According to DFT-PBEsol, Mn4Ru2SiGe (P-4m2) (remark: doubtful) has a net magnetic moment of 0.50 μB/atom.
According to optB88-vdW, neutral antisite hafnium on the tin sublattice (next to 6 S) in Hf1 S5 Se1 Sn2 (#156) (36-atom cell, from the pure elements) (remark: doubtful: it includes the strain energy of another functional's geometry) has a formation energy of -3.61 eV.
According to PET-OMat-S+D3(BJ) (machine-learned potential), Sb substituting for W (site 2 of 4) in W4Se5Te3 (P3m1) (1 in 12) has a substitution energy of 3.17 eV.
According to DFT (LDA), Mo1 N1(11-20) surface (#194) (7.0 Å film) has a work function of 4.53 eV. As measured, Mo1 N1 (phase not stated) has a work function of 5.33 eV (capacitor top electrode material).
At the DFT-PBEsol level, 2H-AlN(10-10) surface (10.8 Å film) shows an ionization energy of 5.71 eV. Experimentally, AlN (P63mc) has an ionisation energy of 9.5 eV (air-exposed epitaxial film, unchanged after sputter and anneal, synchrotron ARUPS).
According to DFT-PBE, the (11-20) surface of In4GaAs2Sb3 (R3m) (9.0 Å film) has an ionization energy of 4.70 eV.
According to SevenNet-0 (machine-learned potential), GeSiO4 (P21/c) has a volume of 8.8 Å³/atom.
At the DFT (LDA) level, Co1 Ge1 Ni1 Si1 (#25) (remark: doubtful: it includes the strain energy of another functional's geometry) shows a formation energy of -0.40 eV/atom.
At the optB88-vdW level, antimony at the silicon position in ordered Si0.25Ge0.75C (#215) (1 in 4) shows a calculated widest gap near the Fermi level of 1.663 eV and a calculated gap between filled and empty levels of 0.000 eV.
At the DFT-PBE level, Ag1 Na1 Sc2 Se3 Te1 (#47) shows a volume of 23.0 Å³/atom.
According to DFT (r2SCAN), InGa2AlAs4 (Cm) has a volume of 24.2 Å³/atom.
At the DFT-PBE level, phosphorus at the silicon position in Si1 Ta2 (#225) (1 in 8) shows a lattice constant a of 6.034 Å, a mean distance from the doped site to its 8 nearest neighbours of 2.578 Å and a change in volume per atom of -0.631 %.
According to DFT-PBEsol, neutral antisite carbon on the silicon sublattice (site 3 of 7) in C1 Si7 (#8) (32-atom cell) has a largest shift of a host atom of 0.336 Å.
According to RPBE, phosphorus at the sulfur position in wurtzite ZnS (#186) (1 in 18) (remark: doubtful: the moment doesn't fit the electron count, so bands are partly filled on this k-mesh) has a calculated widest gap near the Fermi level of 2.115 eV and a calculated gap between filled and empty levels of 0.000 eV. As measured, undoped ZnS (2H, P63mc) has a band gap of 3.91 eV (2 K, gap at Gamma).
According to r2SCAN+D3(BJ), a sheet of NbOI2 (C2) (3 layers) has a cleavage energy of 0.27 J/m2.
At the r2SCAN+D3(BJ) level, Se1 Te1 (#5) shows a mean distance from Te to its 2 nearest neighbours of 2.612 Å and a mean distance from Se to its 2 nearest neighbours of 2.612 Å.
At the hybrid DFT (HSE06) level, beta-LiGaO2(100) surface (13.5 Å film) shows a calculated smallest direct gap of 3.622 eV. Experimentally, bulk LiGaO2 (Pna21) has a band gap of 5.6 eV (powder, optical band gap).
At the DFT (r2SCAN) level, C1 Hf1 N1 Nb1(11-20) surface (#160) (9.5 Å film) (remark: doubtful) shows a density of states within about 0.2 eV of the Fermi level of 0.260 states/eV per atom.
At the DFT-PBEsol level, B1 ThSb(001) surface (18.9 Å film) shows a work function of 3.55 eV.
At the DFT (r2SCAN) level, a neutral Ga vacancy (site 7 of 7) in InGa7As8 (P1) (32-atom cell) (remark: doubtful) shows a net spin moment of the cell of 0.347 μB and a largest spin moment on one atom of 0.046 μB.
At the DFT-PBE level, the (0001) surface of D019 MoRh3 (P63/mmc) (4.4 Å film) shows a calculated band gap of 0.00 eV.
According to DFT-PBEsol, Cu2 Ga1 O4 Sc1 (#164) has a shear modulus (Hill average) of 50.15 GPa, a Young's modulus (Hill average) of 135.7 GPa, an elastic constant C11 of 215.7 GPa and an elastic constant C13 of 109.0 GPa.
According to DFT-PBE, Co2 Ni1 Si6(100) surface (#139) (7.6 Å film) (remark: doubtful: the cells may differ in a second way, such as a distortion that only some of them made, so their differences needn't come from the stated change) has a surface energy of 1.58 J/m2.
At the HSEsol level, a neutral S vacancy (site 3 of 3) in Mo4S3Se5 (P3m1) (36-atom cell) (remark: doubtful) shows a calculated widest gap near the Fermi level of 0.243 eV.
At the PBEsol+D3(BJ) level, a neutral Ga vacancy (site 1 of 5) in Ga5P3As2 (Cm) (30-atom cell) (remark: doubtful: the moment doesn't fit the electron count, so bands are partly filled on this k-mesh) shows a net spin moment of the cell of 0.541 μB and a largest spin moment on one atom of 0.125 μB.
According to DFT-PBEsol, the (110) surface of Fe3Sn (Fm-3m) (4.2 Å film) has a work function of 4.65 eV.
At the DFT (LDA) level, the (001) surface of MnSe2 (Pa-3) (11.6 Å film) (remark: not the ground state) shows a density of states within about 0.2 eV of the Fermi level of 0.806 states/eV per atom, a spin polarisation near the Fermi level of -78.26 % and a largest spin moment on one atom of 3.218 μB.
According to LDA+U, the (11-20) face of geikielite (MgTiO3) (7.6 Å film) has an ionization energy of 6.95 eV.
According to r2SCAN+D3(BJ)-ATM, a neutral vacant phosphorus site (next to 3 Al and 1 In) in Al2 In1 P3 (#156) (under -2.4% of biaxial strain in the (0001) plane ({111} on the underlying cubic axes), 24-atom cell) (remark: doubtful) has a net spin moment of the cell of 0.125 μB and a largest spin moment on one atom of 0.009 μB.
At the DFT-PBEsol level, neutral antisite zinc on the calcium sublattice (site 1 of 3) in Ca1 O2 Zn1 (#156) (36-atom cell) shows a mean outward shift of the defect site's first shell of neighbours of -0.191 Å and a largest shift of a host atom of 0.264 Å.
At the PBEsol+D3(BJ) level, ordered Zn0.5Hg0.5Te(11-20) surface (#160) (6.8 Å film) (remark: doubtful: it includes the strain energy of another functional's geometry) shows a surface energy of 0.51 J/m2.
According to DFT-PBEsol, ordered PbS0.5Se0.5(11-20) surface (#166) (6.4 Å film) has a surface energy of 0.67 J/m2.